Simulation summary

According to at 0 K, r2SCAN, Li2GeMoO6 [#146] has a maximum r_ij^S of 5.61 pm/V, a clamped Pockels figure of merit n³r maximised over direction of 58.4 pm/V and a maximum clamped n³r/ε (ε along the applied field) of 3.78 pm/V.

According to optB86b-vdW, LiSrAs [Pnma] has a formation energy per atom of -1.09 eV per atom.

According to DFT-r2SCAN, SrZnF4 [I41/a] has a volume per atom of 14.4 A^3/atom. In experiments on SrZnF4 (I41/a), the volume is 14.42 Å³/atom (diffraction).

At the the Bethe-Salpeter equation (on r2SCAN's bands) level, KSnVO4 [#63] shows a BSE binding energy of the lowest singlet exciton of 0.702 eV, a splitting between the lowest singlet and the lowest bright exciton of 0.000 meV, a total oscillator strength f_tot of the first bright exciton of 0.77 per nm³, an oscillator strength of the first bright exciton along its strongest polarization direction of 2.3 per nm³ and an energy of the lowest singlet exciton relative to the lowest triplet of 293.4 meV.